Calculated properties

compound, symmetry, system, functional, remark, result, lab value
InSb-I, -, -, PW91, -, bulk modulus B_0 38 GPa, "bulk modulus = 45.6 GPa (zincblende, ultrasonic)"
CrMoN2, P-3m1, at 2 GPa, PBE, doubtful, volumetric change -0.564 %, -
Ag2InSn, P4/mmm, -, PET-MAD-S 1.6 (machine-learned potential), -, V/N 20.9 A^3/atom, -
w-AlN, -, -, HSEsol, -, calculated lowest direct bandgap 5.809 eV, "band gap = 6.2 eV (wurtzite, 300 K, direct)"
ScInN2, Fd-3m, -, SevenNet-l3i5+D3(BJ) (machine-learned potential), -, E_form -0.97 eV/atom, -
4H-SiC, P63mc, -, optB86b-vdW, doubtful: it includes the strain energy of another functional's geometry, relative energy E_rel (reference: R-3m structure) -753.1 meV per atom, -
α-PbF2, -, under biaxial strain of +3.6% in the (001) plane, vdW-DF-cx, -, average electron effective mass 0.84 m_0, -
TiMoN, I-4m2, +2% [001] uniaxial strain, PBEsol, -, cell parameter a 4.184 Å; c-axis length 8.110 Å; calculated density 7.382 g/cc; average nearest-neighbor distance 2.069 Å; minimum distance from Mo to its nearest neighbors 2.063 Å; maximum first-shell bond length around molybdenum 2.093 Å, -
Fe3CoNi8, Pmmm, -, MACE-MPA-0 (machine-learned potential), -, E_form -0.08 eV/atom, -
YGa2, P6/mmm, -, PBEsol, -, calculated density 6.249 g/cc; average nearest-neighbor distance 2.648 Å; cell parameter a 4.160 Å; c-axis length 4.049 Å; average Y-site bond length (12 nearest neighbors) 3.141 Å, "a = 4.217, c = 4.111 Å (AlB2 type)"
WCoGe, P-62m, under biaxial strain of -2% in the (10-10) plane, PBEsol, -, net spin moment 0.00 μ_B/atom, -
stishovite (SiO2), P42/mnm, -3.6% [110] uniaxial strain, PBEsol, -, cell parameter a 4.114 Å; c-axis length 2.713 Å; calculated density 4.348 g/cc; average nearest-neighbor distance 1.758 Å; minimum distance from Si to its nearest neighbors 1.741 Å; maximum first-shell bond length around silicon 1.802 Å, "unstrained SiO2 (stishovite (rutile structure), P42/mnm): density = 4.29 g/cm³ (298 K); unstrained SiO2 (stishovite, P42/mnm): a = 4.18, c = 2.668 Å"
FeMn2Ni3, P4mm, -, MACE-MPA-0 (machine-learned potential), -, E_form 0.00 eV/atom, -
KAgTe, P4/nmm, +1% uniaxial strain along [100], PET-MAD-S 1.6+D3(BJ) (machine-learned potential), -, "strain energy 0.363 meV per atom; σ (uniaxial, tension positive) 0.405 GPa", -
L10 FeNi, -, -, PET-OMat-S (machine-learned potential), -, V/N 11.2 A^3/atom, volume = 11.49 Å³/atom (diffraction)
HfZrO4, P-4m2, -, r2SCAN, -, lowest zone-center optical phonon frequency (negative if imaginary) 83.84 1/cm, -
Nb2MnSi6, C222, under biaxial strain of +2% in the (001) plane, LDA, -, density of electronic states g(E) within roughly 0.2 eV on either side of the Fermi level 0.342 states/eV per atom; DOS spin polarization near E_F -21.50 %; largest atomic spin magnetic moment 0.809 Bohr magnetons, -
alpha-quartz-type FePO4, -, under biaxial strain of -1% in the (11-20) plane, PET-OMat-S (machine-learned potential), not the ground state, V/N 14.8 A^3/atom, unstrained FePO4 (P3121): volume = 13.94 Å³/atom (diffraction)
W3ZrGeSi7, I4mm, -, LDA, -, density of electronic states g(E) within roughly 0.4 eV on either side of the Fermi level 0.283 states/eV per atom, -
NiAs2S6, P-31m, -, PBE, -, density of electronic states g(E) within roughly 0.2 eV on either side of the Fermi level 0.909 states/eV per atom, -
Sr4TiV3O12, C2/m, -, r2SCAN, -, largest atomic spin magnetic moment 1.080 Bohr magnetons, -
ordered Sc0.5Ga0.5N, P4/mmm, under biaxial strain of -0.5% in the (100) plane, PBEsol, -, strain energy 0.870 meV per atom; half-trace of the in-plane stress tensor (compression negative) -2.365 GPa, -
Zr4AlN3, P63/mmc, pressure: 7.5 GPa, PBEsol, -, density of electronic states g(E) within roughly 0.4 eV on either side of the Fermi level 0.243 states/eV per atom, -
InGaO3, R3c, "+3.6% shear, axes [1-100] and [11-20]", PBEsol, -, calculated band gap E_g 1.65 eV, "unstrained InGaO3 (β-Ga2O3 type, C2/m): band gap = 3.3 eV (approximate)"